Experimentally, NaBr (Fm-3m) has a bulk modulus of 19.9 GPa (298 K). When NaCl-type NaBr is calculated with PBE, the bulk modulus is 19 GPa.

When zincblende BSb is calculated with PET-OMAD-S (machine-learned potential), the bulk modulus is 99 GPa.

In the lab, TiAl (γ, P4/mmm) shows a bulk modulus of 110 GPa (298 K). When γ-TiAl (P4/mmm) is calculated with PET-OMAD-S (machine-learned potential), the bulk modulus is 107 GPa.

Experimentally, ZnSiO3 (clinopyroxene P21/c) has a bulk modulus of 68 GPa (high-pressure phase). When ZnSiO3 (R-3c) is calculated with MACE-MPA-0 (machine-learned potential), the bulk modulus is 106 GPa.

When rocksalt ZrB (Fm-3m) is calculated with PBEsol, the bulk modulus is 170 GPa.

When BeTiSi (P6_3/mmc) is calculated with PET-OMAD-S (machine-learned potential), the bulk modulus is 126 GPa.

We ran PET-OMAD-S (machine-learned potential) on HfNbC2 (P4/mmm) (periodic 1/1 multilayer) and found that its bulk modulus is 254 GPa.

When AlB2N2P (I-4m2) is calculated with PBEsol, the bulk modulus is 217 GPa.

We ran PET-MAD-S 1.6+D3(BJ) (machine-learned potential) on half-Heusler HfPtGe and found that its bulk modulus is 163 GPa.

When In3AlP4 (P3m1) is calculated with PBEsol, the bulk modulus is 71 GPa.

We ran r²SCAN on WMoCuAl5 (P4/mmm) and found that its bulk modulus is 163 GPa.

When rocksalt ScBi (Fm-3m) is calculated with PET-OMAD-S (machine-learned potential), the bulk modulus is 59 GPa.

In experiments on ZnO (wurtzite, P63mc), the bulk modulus is 144 GPa (Voigt average from measured single-crystal stiffnesses). We ran PBEsol on ZnO (Cmc2_1) and found that its bulk modulus is 145 GPa.

We ran PBEsol on perovskite-type Sc3BIn and found that its bulk modulus is 82 GPa.

We ran PBEsol on YRu2Si2 (I4/mmm) and found that its bulk modulus is 164 GPa.

When Hf2TiZrN4 (I-4m2) is calculated with PBEsol, the bulk modulus is 278 GPa.

We ran PBEsol on KNa3Br4 (Pm-3m) and found that its bulk modulus is 19 GPa.

When HfWRuC (P-6m2) is calculated with PET-OMAD-S (machine-learned potential), the bulk modulus is 249 GPa.

We ran PET-OMat-S (machine-learned potential) on KNaTe (P4/nmm) and found that its bulk modulus is 16 GPa.

Experimentally, SnS2 (berndtite, P-3m1) has a bulk modulus of 29 GPa (single crystal, linear P-V fit to 5 GPa, static compression). When 2H-SnS2 (P-3m1) (ε_biax = -1% in the (0001) plane) is calculated with PBE+D3(BJ), the bulk modulus is 38 GPa.

In experiments on unstrained AlSb (F-43m), the bulk modulus is 58.2 GPa. When AlSb (F-43m) (ε_biax = +1.5% in the (110) plane) is calculated with PBEsol, the bulk modulus is 49 GPa.

We ran PBEsol on MgZnTe2 (P-4m2) and found that its bulk modulus is 43 GPa.

When LiSbTe2 (R-3m) is calculated with LDA, the bulk modulus is 39 GPa.

We ran PBEsol on GaB2P3 (P3m1) and found that its bulk modulus is 123 GPa.

We ran PBEsol on Cu3LaAl2O6 (C2/m) and found that its bulk modulus is 145 GPa.

We ran PBEsol on ScAlAs2 (P-4m2) and found that its bulk modulus is 64 GPa.

When PbFCl-type SrFI is calculated with PET-OMAD-S (machine-learned potential), the bulk modulus is 22 GPa.

When AlBN2 (P3m1) (ε_biax = -1.2% in the (10-10) plane) is calculated with PBEsol, the bulk modulus is 266 GPa.

Measurements on SrTe (Fm-3m) find a bulk modulus of 39.5 GPa (powder). We ran LDA on B1 SrTe and found that its bulk modulus is 39 GPa.

When YCu (Pm-3m) is measured, the bulk modulus is 70.1 GPa (single crystal, from measured single-crystal elastic constants). We ran PBEsol on B2 YCu and found that its bulk modulus is 78 GPa.

We ran PBEsol on AgAlTe2 (I-42d) and found that its bulk modulus is 50 GPa.

We ran PET-OMat-S (machine-learned potential) on CoCuGa2 (Fm-3m) and found that its bulk modulus is 134 GPa.